DFT results

tetragonal PbSeO4 (I41/a, no. 88); DFT-r2SCAN; calculated electronic band gap: 3.52 eV [measured: PbSeO4 (P21/c): band gap 4.3 eV (powder, diffuse reflectance)]
cubic Sc3Cu2ZnN (Fd-3m, no. 227); DFT-PBEsol; incompressibility: 124 GPa
tetragonal LiIn5Se4S4 (P-42m, no. 111), neutral In-site vacancy; r2SCAN+rVV10; total magnetic moment difference (cell with one vacancy minus perfect cell): 1 μB
trigonal GeSi11C12 (P31m, no. 157); DFT-HSE06; calculated electronic band gap: 3.06 eV
rhombohedral AlPO4 (R-3, no. 148); r2SCAN+rVV10; ρ_calc: 2.32 g/cm3; decomposition energy (negative if stable): 43 meV atom⁻¹; atomization energy per atom: 5.95 eV atom⁻¹ [measured: AlPO4 (berlinite, hexagonal, P3121): density 2.618 g/cm³ (X-ray)]
tetragonal TiTa4Mo3Te (P4/nmm, no. 129); rev-vdW-DF2; ρ_calc: 12.30 g/cm3; decomposition energy (negative if stable): 58 meV atom⁻¹; D(E_F): 0.63 per eV per atom
monoclinic ZrGe7O16 (11-2) surface (C2, no. 5); DFT-r2SCAN; surface energy σ: 0.97 J m-2
orthorhombic CaNiSi2 (Cmcm, no. 63); DFT-r2SCAN; incompressibility: 102 GPa
Sr12Ga8Al6O32Te (I-4), Na on Sr's site; the study of a defect (r2SCAN, against HSE06's band edges, with one trapped carrier's self-interaction removed); formation energy of the dopant with the Fermi level at midgap: 0.41 eV
trigonal Mg5Ti2Nb2C3O6 (P-3m1, no. 164); DFT-r2SCAN; weighted surface energy γ̄ (Wulff shape): 1.28 J m-2; Wulff area fraction of the main facet family: 100 %; flatness of the crystal's equilibrium form: 1; elongation of the Wulff polyhedron: 1; sphericity of the equilibrium crystal shape: 0.81; 5 nm particle formation energy: -2.089 eV atom⁻¹
tetragonal CdZnTe2 (I-42d, no. 122); HSE06+D3; calculated electronic band gap: 2.00 eV
monoclinic MoTeO6 (110) surface (C2/c, no. 15), on: cation; r2SCAN+U; NH3 adsorption energy at a metal or metalloid cation site: -1.75 eV
tetragonal Rh4Pd2Be5 (I4/mmm, no. 139); DFT-r2SCAN; modulus of rigidity (G): 108 GPa; elastic modulus: 278 GPa
monoclinic Li60AgNb11O60 (P2/m, no. 10); DFT-HSE06; calculated energy gap including spin-orbit interaction: 2.05 eV
triclinic Ni3CrO4(SeO4)2 (P-1, no. 2); r2SCAN+rVV10; largest atom-resolved magnetic moment: 1.64 μB; saturation magnetisation μ_0M_s: 0.00 T; FM stabilisation energy against the most favourable competing order: -19 meV per magnetic atom
YScN2 (R-3m), (10-14) surface; DFT-r2SCAN; ionization potential: 3.42 eV
monoclinic SrRu3O6 (C2/m, no. 12); DFT-r2SCAN; modulus of rigidity (G): 35 GPa; elastic modulus: 93 GPa
trigonal Li2CoN (P-3m1, no. 164); DFT-r2SCAN; weighted surface energy γ̄ (Wulff shape): 0.68 J m-2; Wulff area fraction of the main facet family: 82 %; flatness of the crystal's equilibrium form: 1; elongation of the Wulff polyhedron: 3.64; sphericity of the equilibrium crystal shape: 0.77; 5 nm particle formation energy: -0.308 eV atom⁻¹
cubic LaH3 (Pm-3m, no. 221); DFT-HSE06; calculated electronic band gap: 3.20 eV [measured: LaH3 (Fm-3m): optical gap 1.87 eV]
orthorhombic Ce2MnN3 (Immm, no. 71); DFT-PBEsol; largest atom-resolved magnetic moment: 1.72 μB; saturation magnetisation μ_0M_s: 0.00 T; magnitude of the spin polarisation P at the Fermi energy: 0.00 %; FM stabilisation energy against the most favourable competing order: -156 meV per magnetic atom
Sc(TeO3)(OH) (P21/m); vdW-DF-cx; ρ_calc: 4.30 g/cm3; decomposition energy (negative if stable): 43 meV atom⁻¹
trigonal NbSeS (P-3m1, no. 164); r2SCAN+rVV10; V/N: 21.0 Å3/atom
monoclinic Bi6ThTcO8(NO3)8 (Cm, no. 8); r2SCAN+rVV10; ΔE_f: -0.88 eV atom⁻¹
rhombohedral Cs6ZnSb2Te (R-3m, no. 166); G0W0 from r2SCAN; calculated E_g^QP (G₀W₀): 2.14 eV